First-principles data

crystal  symmetry  case  theory  remark  result  measured
Ge$_{7}$SeTe$_{6}$  R3, no. 146  neutral Ge vacancy (site 3 of 3), 28-atom cell, μ$_{i}$ = μ$_{i}$(pure element)  DFT-LDA  doubtful: it includes the strain energy of another functional's geometry  E$_{form}$ 0.81 eV  -
Bi$_{2}$Na$_{2}$SO$_{3}$  Imm2, no. 44  -  MACE-MPA-0 (machine-learned potential)  -  formation enthalpy -1.24 eV atom⁻¹  -
chalcopyrite-type zinc tin phosphide  -  Bi atom occupying a Sn lattice site, 1 out of 8  GGA-PBEsol  doubtful  net magnetic moment of the simulation cell (spin only) 0.090 Bohr magnetons; maximum site-projected spin moment 0.008 Bohr magnetons  -
gallium bismuthide  P4/nmm, no. 129  (100)-oriented surface, slab thickness = 11.7 Å  MS2  doubtful: it includes the strain energy of another functional's geometry  surface energy σ 0.56 J m⁻²  -
NiAs-type nickel bismuthide  -  (10$\bar{1}$0)-oriented surface, slab thickness = 14.5 Å  DFT-LDA  -  surface energy σ 1.09 J m⁻²  -
alpha-tantalum  -  -  PET-OMat-S (machine-learned potential)  -  atomic volume 18.2 Å^3/atom  volume = 18.01 Å³/atom (diffraction)
rock-salt SiC  Fm-3m  Al substituting for Si, 6.25% Al  r²SCAN  doubtful  electronic DOS in a window of about ±0.4 eV centered on the Fermi energy 0.137 states/eV per atom  -
AlBN$_{2}$  Cm, no. 8  neutral B vacancy (site 1 of 3), 36-atom supercell  PBE+D3(BJ)  doubtful  net magnetic moment of the simulation cell (spin only) 3 Bohr magnetons  -
AlZnV$_{2}$  P4/mmm, no. 123  (110)-oriented surface, slab thickness = 5.5 Å  GGA-PBEsol  -  surface energy σ 2.14 J m⁻²  -
rhodium  -  thin (110)-oriented layer, thickness ~8 Å, Cu replacing the outermost Rh atoms  rev-vdW-DF2  -  calculated band gap 0.00 eV  -
Al2In2AsSb3  Amm2  -  DFT-LDA  -  frequency of the highest optical mode at Γ in the computed cell 322.0 cm^-1; alloy formation enthalpy from the Amm2 parent compounds Al$_{4}$AsSb$_{3}$ and In$_{4}$AsSb$_{3}$ 8.316 meV atom⁻¹  -
Mg$_{3}$STe$_{2}$  P3m1, no. 156  (11$\bar{2}$0)-oriented surface, slab thickness = 10.9 Å  HSE06@PBE  -  calculated direct band gap 3.085 eV  -